compound, symmetry, case, theory, remark, atomic volume [A^3/atom], measured
monoclinic La6AsP4Bi, C2/m, -, r²SCAN, -, 29.6, -
triclinic C10H7F2N3O, P-1, -, SevenNet-0+D3(BJ) (machine-learned potential), -, 10.2, "volume 10.66 Å³/atom (294 K, diffraction)"
tetragonal TiFe3Al2, P4/mmm, -, PBEsol, -, 11.8, -
monoclinic C6H14O5, C2, at 6 GPa, rVV10, -, 6.4, "C6H14O5 (C2) at ambient pressure: volume 7.92 Å³/atom (296 K, diffraction)"
trigonal Ni2Ag2In5Bi, P3m1, at 1 GPa, LDA, -, 19.9, -
tetragonal MgHfO3 (magnesium hafnate), P4mm, -, vdW-DF2, doubtful: it relaxed to a cell whose proportions differ from the given one's by over 8%, 14.8, -
trigonal Co2Mg3, P-3m1, -, PBEsol, -, 16.8, -
delta-potassium hexafluoroaluminate, -, -2% biaxial strain in the (001) plane, SevenNet-l3i5 (machine-learned potential), -, 15.9, -
post-aragonite SrCO3, Pmmn, -, HSE06, -, 11.9, SrCO3 (Pnma): volume 12.95 Å³/atom (diffraction)
monoclinic Mo2GaC, C2/m, -, PBEsol, -, 13.1, -
trigonal SrCoAlO6, P-31c, -, PET-OMat-S (machine-learned potential), -, 12.8, -
tetragonal PbZn3Te4, I-42m, -, vdW-DF3-opt1, -, 31.8, -
monoclinic WSn3S2Se6, P2/m, -, r2SCAN+rVV10, -, 24.6, -
monoclinic LiAlSiGeO6, P2, -0.5% biaxial strain in the (010) plane, r²SCAN, -, 13.8, -
monoclinic C4H9NO4Se, Pc, +1.6% biaxial strain in the (001) plane, rVV10, -, 10.0, -
orthorhombic SrSn3Ti4O12, Amm2, -1.5% uniaxial strain along [010], PBEsol, -, 13.0, -